According to DFT-r2SCAN, Ag2MnSnS4 (I-4) has a net moment of 0.00 μB/atom.
According to HSEsol, SmAgO2 (R-3m) (remark: 4f moments left out) has a net moment of 0.00 μB/atom.
At the DFT-r2SCAN level, Sr4Al6MoO16 (I-4m2) shows a net moment of 0.00 μB/atom.
At the DFT-r2SCAN level, wurtzite magnesium telluride shows a net moment of 0.00 μB/atom.
At the r2SCAN+rVV10 level, CdSnSbP (I2_12_12_1) shows a net moment of 0.00 μB/atom.
According to HSE06+D3, Ga2BiSb (I-42d) has a net moment of 0.00 μB/atom.
At the DFT-PBEsol level, HfMoO4 (C2/m) shows a net moment of 0.00 μB/atom.
According to r2SCAN+U, åkermanite-type Ba2CoGe2O7 has a net moment of 0.00 μB/atom. As measured, it has a saturation moment per atom of 0.2583 μB (in a saturating field, along c, 0.5 K, pulsed-field magnetization).
According to r2SCAN+rVV10, MgZnSn2As4 (I-4) has a net moment of 0.00 μB/atom.
At the r2SCAN+rVV10 level, VSbO4 (I41/amd) shows a net moment of 0.00 μB/atom.
At the HSEsol level, Al2SnTe (I-42d) shows a net moment of 0.00 μB/atom.
According to r2SCAN+U, SrCu(SeO3)2 (C2/c) has a net moment of 0.00 μB/atom.